First-principles data

| formula | symmetry | system | theory | remark | result | expt. |
|---|---|---|---|---|---|---|
| WCrO6 | P4/mmm, no. 123 | at a pressure of 3 GPa | GGA-PBEsol | - | average volume per atom 12.6 Å3/atom | - |
| R-phase bismuth ferrite | - | (0001) biaxial strain, ε = +0.75% | TPSS | - | calculated band-gap energy 1.14 eV | - |
| CsScMo2O8 | P-3m1 | +1% uniaxial strain along [1-100] | GGA-PBE | - | calculated smallest valence-to-conduction band gap at the same k-point 3.615 eV | - |
| AgAl | P-6m2 | +2% biaxial strain in the (0001) plane, other dimensions held | TPSS | - | N(E) within ~0.2 eV of E_F 0.258 states/eV per atom; Fermi velocity averaged over the Fermi surface 10.01 10⁵ m/s; strain energy 9.049 meV/atom; ⟨σ_∥⟩ (tension positive) 4.058 GPa | - |
| VWC | Pmn21, no. 31 | - | GGA-PBE | - | N(E) within ~0.2 eV of E_F 0.537 states/eV per atom | - |
| rutile MgF2 | P42/mnm | -2.4% biaxial strain in the (001) plane | GW (G0W0 from PBE) | - | calculated smallest valence-to-conduction band gap at the same k-point 11.56 eV | unstrained MgF2 (P42/mnm): band gap = 12.2 eV |
| ZrTi2N3 | C2/m, no. 12 | (010) biaxial strain, ε = +2.4% | r²SCAN | - | longest N bond length in the first coordination shell 2.371 Å; ε_⊥ (normal to the (010) plane) -1.485 % | - |
| Cr2MoN3 | P-3m1, no. 164 | - | GGA-PBE | - | magnetic moment per atom 0.88 Bohr magnetons per atom | - |
| Y4GaSb | R-3m | - | PET-MAD-S 1.6 (machine-learned potential) | - | lowest optical phonon frequency at Γ (imaginary shown as negative) 63.19 cm⁻¹ | - |
| KLi2F3 | Immm, no. 71 | at a pressure of 4.5 GPa | r²SCAN+D3(BJ) | - | average volume per atom 10.9 Å3/atom | - |
| cesium dihydrogen arsenate (CsH2AsO4) | P21, no. 4 | - | GGA-PBE | - | conduction-band effective mass 0.57 m_e | - |
| WC-type niobium nitride | P-6m2, no. 187 | (0001) biaxial strain, ε = +1.5% | SevenNet-0 (machine-learned potential) | without LO-TO splitting | highest optical phonon frequency at Γ 561 cm⁻¹ | - |
| L10 PtFe | P4/mmm, no. 123 | at a pressure of 1.5 GPa | PET-OMat-S (machine-learned potential) | - | average volume per atom 14.2 Å3/atom | PtFe (P4/mmm) at ambient pressure: volume = 13.70 Å³/atom (diffraction) |
| strontium zirconate (SrZrO3) | Pm-3m, no. 221 | lattice parameters set to SrTiO3 values | WC | - | lowest optical phonon frequency at Γ (imaginary shown as negative) -174.3 cm⁻¹ | - |
| ZnFeSe2 | P-4m2, no. 115 | -1% [001] uniaxial strain | rev-vdW-DF2 | doubtful | N(E) within ~0.4 eV of E_F 0.748 states/eV per atom | - |
| InNbO4 | Pban | - | GGA-PBE | - | mass per unit volume 6.348 g/cm^3; average nearest-neighbor distance 1.939 Å; lattice parameter a 5.088 Å; unit-cell parameter b 5.516 Å; c lattice constant 5.065 Å; mean distance d_avg of the 4 nearest atoms from the In site 2.150 Å | - |
| ordered AlSe0.5S0.5 | P-6m2, no. 187 | (0001) biaxial strain, ε = -3.6% | PET-OMAD-S+D3(BJ) (machine-learned potential) | - | average volume per atom 20.6 Å3/atom | - |
| ordered Sn0.25Si0.75 | Fmm2, no. 42 | - | LDA | - | average volume per atom 23.8 Å3/atom | - |
| titanium dioxide (TiO2) | P42/nmc, no. 137 | - | GW (G0W0 from PBE) | - | calculated band-gap energy 3.88 eV | TiO2 (phase not stated): band gap = 3.0 eV (bulk) |
| soda niter (sodium nitrate) | - | - | GGA-PBEsol | - | static dielectric constant κ 5.4 | static permittivity = 6.85 (at 166 kHz) |
| NbW3Se8 | Pmm2 | -2% uniaxial strain along [100] | optB88-vdW | - | N(E) within ~0.4 eV of E_F 0.266 states/eV per atom | - |
| MnCo | P-6m2 | on the lattice of TiCo | LDA | - | magnetic moment per atom 1.80 Bohr magnetons per atom | - |
| K5AgSe3 | P-62m | +0.75% biaxial strain in the (0001) plane | HSE06@PBE | - | calculated band-gap energy 1.89 eV | - |
| ordered Rb0.6Na0.4Br | I4/mmm, no. 139 | - | GGA-PBE | - | lattice parameter a 4.773 Å; c lattice constant 33.13 Å; mass per unit volume 3.088 g/cm^3; average nearest-neighbor distance 3.222 Å; shortest bond length from Na to its first coordination sphere 3.108 Å; longest Na bond length in the first coordination shell 3.375 Å | - |
| Ba2ZrTiO6 | Fm-3m, no. 225 | -1% [110] uniaxial strain | AM05 | - | conduction-band effective mass 0.56 m_e | - |
| HfGeSi4N8 | Pm, no. 6 | - | PET-OMAD-S (machine-learned potential) | - | average volume per atom 11.7 Å3/atom | - |
| NaLi3Ta2Nb2O12 | Cm, no. 8 | under biaxial strain of +3% in the (001) plane, other dimensions fixed | GGA-PBE | - | average nearest-neighbor distance 1.937 Å; shortest bond length from O to its first coordination sphere 1.788 Å; longest O bond length in the first coordination shell 2.485 Å | - |
| TiSTe | - | sheet, +3% uniaxial strain along a shortest lattice vector | r²SCAN | doubtful | N(E) within ~0.2 eV of E_F 0.238 states/eV per atom | - |
| rhombohedral nickel subsulfide | - | - | TPSS | - | formation enthalpy -0.29 eV atom⁻¹ | formation enthalpy = -216 kJ/mol (give or take 0.017, at 298 K, by oxide-melt solution calorimetry) |
| RuPtPdNi | Pmmm, no. 47 | lattice parameters set to FePtPdNi values | GGA-PBEsol | - | N(E) within ~0.2 eV of E_F 1.519 states/eV per atom; largest local spin magnetic moment μ_spin 0.000 μB | - |
| stishovite (SiO2) | P42/mnm | - | GGA-PBEsol | - | average volume per atom 7.9 Å3/atom | volume = 7.77 Å³/atom (diffraction) |
| LuRu3Si2 | P6/mmm, no. 191 | - | PET-MAD-S 1.6 (machine-learned potential) | - | elastic stiffness c44 118.3 GPa; Poisson's ratio from the Hill-averaged bulk and shear moduli 0.281; longitudinal wave velocity of the polycrystalline aggregate 5.916 km s⁻¹; isotropic aggregate V_S 3.262 km s⁻¹; Debye temperature (elastic) 434.0 K | - |